{"compound": "orthorhombic F₁₂GeK₂W", "space_group": "Cmmm, #65", "method": "DFT (PBE)", "average volume per atom [Å3/atom]": 18.3}
{"compound": "fergusonite YNbO4", "space_group": "C2/c", "system": "+2.25% uniaxial strain along [001]", "method": "DFT (PBEsol)", "average volume per atom [Å3/atom]": 12.2, "experiment": "unstrained YNbO4 (C2/c): volume = 12.22 Å³/atom (diffraction)"}
{"compound": "MgPbAs2", "space_group": "P3m1", "method": "DFT (PBEsol)", "average volume per atom [Å3/atom]": 28.9}
{"compound": "cubic niobium nitride", "space_group": "Fm3̄m, #225", "method": "PET-OMat-S (machine-learned potential)", "average volume per atom [Å3/atom]": 11.1, "experiment": "volume = 10.50 Å³/atom (diffraction)"}
{"compound": "trigonal PtS₄Sn", "space_group": "P3m1, #156", "system": "-0.8% uniaxial strain along [11-20]", "method": "PBE+D3(BJ)", "average volume per atom [Å3/atom]": 20.4}
{"compound": "monoclinic Bi₂SSb₂Se₃Te₂", "space_group": "Cm, #8", "method": "PET-OMAD-S+D3(BJ) (machine-learned potential)", "average volume per atom [Å3/atom]": 26.8}
{"compound": "tetragonal IrNi₂", "space_group": "I4/mcm, #140", "method": "DFT (PBE)", "average volume per atom [Å3/atom]": 13.5}
{"compound": "orthorhombic CO₆Si₂", "space_group": "C222, #21", "method": "DFT (PBEsol)", "average volume per atom [Å3/atom]": 11.6}
{"compound": "wurtzite ZnO", "space_group": "P63mc", "system": "+2% uniaxial strain along [1-100]", "method": "SevenNet-l3i5 (machine-learned potential)", "average volume per atom [Å3/atom]": 12.5, "experiment": "unstrained ZnO (P63mc): volume = 11.90 Å³/atom (298 K, diffraction)"}
{"compound": "Ti8Si5Ge3", "space_group": "Cm", "system": "at 2 GPa", "method": "MACE-MPA-0 (machine-learned potential)", "average volume per atom [Å3/atom]": 15.1}
{"compound": "trigonal Ga₃In₂N₆Y", "space_group": "P3m1, #156", "system": "-0.75% biaxial strain in the (0001) plane", "method": "DFT (PBEsol)", "average volume per atom [Å3/atom]": 13.6}
{"compound": "monoclinic Mo₇Ta", "space_group": "C2/m, #12", "method": "DFT-LDA", "average volume per atom [Å3/atom]": 15.4}
{"compound": "tetragonal EuO₆PbTi₂", "space_group": "P4/mmm, #123", "method": "DFT (PBEsol)", "average volume per atom [Å3/atom]": 11.9}
{"compound": "Sr2ZrSnO6", "space_group": "P4/m", "system": "+0.5% biaxial strain in the (110) plane", "method": "rigid-ion Morse (force field)", "average volume per atom [Å3/atom]": 13.9}
{"compound": "orthorhombic F₄LiMn", "space_group": "Pbcn, #60", "method": "PBE+U", "average volume per atom [Å3/atom]": 11.1}
{"compound": "Cd8Se3Te5", "space_group": "Pm", "system": "-2.4% uniaxial strain along [010]", "method": "bond-order (force field)", "average volume per atom [Å3/atom]": 31.2}
{"compound": "BaSrZr2O6", "space_group": "I-42m", "method": "rigid-ion Morse (force field)", "average volume per atom [Å3/atom]": 14.5}
{"compound": "tetragonal MnO₆Sr₂Zr", "space_group": "P4/mmm, #123", "method": "AM05", "remark": "not the ground state", "average volume per atom [Å3/atom]": 12.7}
{"compound": "rhombohedral PZT 50/50", "space_group": "R3m, #160", "system": "+0.5% biaxial strain in the (0001) plane", "method": "DFT (r2SCAN)", "average volume per atom [Å3/atom]": 13.6}
{"compound": "GeSi2C2Sn", "space_group": "Cm", "method": "DFT-LDA", "average volume per atom [Å3/atom]": 14.6}
{"compound": "ε-Ag₃Sn", "system": "+0.8% uniaxial strain along [001]", "method": "DFT-LDA", "average volume per atom [Å3/atom]": 17.6, "experiment": "unstrained Ag3Sn (Pmmn): volume = 18.49 Å³/atom (diffraction)"}
{"compound": "trigonal AlGaInP₃", "space_group": "P3m1, #156", "method": "PW91", "average volume per atom [Å3/atom]": 23.0}
{"compound": "hexagonal C₂SiTi", "space_group": "P6₃mc, #186", "method": "DFT (PBEsol)", "average volume per atom [Å3/atom]": 11.6}
{"compound": "Cs2Cd3As2Se", "space_group": "P6/mmm", "method": "DFT (PBE)", "average volume per atom [Å3/atom]": 61.9}